DFT results

r2SCAN run on PbSbO2Br (I4mm) finished: density = 7.382 g/cm³, mean distance to the nearest neighbour = 2.439 Å, lattice constant a = 3.877 Å, lattice constant c = 13.20 Å, mean distance from the Sb site to its 4 nearest neighbours = 2.153 Å
PBEsol run on Al2B3As3Sb2 (Imm2), at 16 GPa (remark: without LO-TO splitting) finished: highest zone-center phonon frequency = 688 cm⁻¹
PBEsol run on MgGa2 (P6/mmm) finished: bulk modulus = 56 GPa
PBEsol run on GaYSc6O12 (R-3) finished: mean electron effective mass = 1.88 electron masses
HSE06+D3 run on CH3Cl (Cmc2_1), at 3 GPa finished: longest distance from Cl to its first shell of neighbours = 1.766 Å, change in volume = -19.04 %
HISS run on RbKLiP (P63mc) (remark: doubtful: it relaxed to a cell whose proportions differ from the given one's by over 8%) finished: bulk modulus = 11 GPa
rev-vdW-DF2 run on 1T-tantalum diselenide (P-3m1) finished: density of states within about 0.2 eV of the Fermi level = 0.526 states/eV per atom, mean Fermi velocity = 5.156 10⁵ m/s
r2SCAN run on PtMnTaTi (F-43m) (remark: without LO-TO splitting) finished: highest zone-center phonon frequency = 243 cm⁻¹
r2SCAN run on PbSnO3 (Cmcm) finished: volume = 14.1 Å³ per atom [measured: PbSnO3 (Fd-3m): volume 15.39 Å³/atom (diffraction)]
PBEsol run on In6P2As3Sb (Pmm2) finished: volume = 28.2 Å³ per atom
HSE06 run on SrPdCd4 (P-6m2) finished: calculated band gap = 0.00 eV
r2SCAN run on Zn3Hg2S3Te2 (Cm) finished: volume = 25.2 Å³ per atom
r2SCAN run on hcp elemental silver (P6_3/mmc), +6.75% shear strain between [0001] and [11-20] finished: density of states within about 0.2 eV of the Fermi level = 0.267 states/eV per atom, mean Fermi velocity = 14.02 10⁵ m/s, energy relative to the unstrained cell = 5.723 meV/atom, shear stress = 1.564 GPa
rVV10 run on coloradoite (mercuric telluride), -1.2% biaxial strain in the (001) plane finished: volume = 37.2 Å³ per atom [measured: unstrained HgTe (F-43m): volume 33.50 Å³/atom (diffraction)]
r2SCAN+SOC run on MoIr (P-6m2) finished: volume = 14.7 Å³ per atom [measured: MoIr (Pmma): volume 14.64 Å³/atom (diffraction)]
MACE-MPA-0 (machine-learned potential) run on Sr4BaN2O2 (C2/m) finished: volume = 22.3 Å³ per atom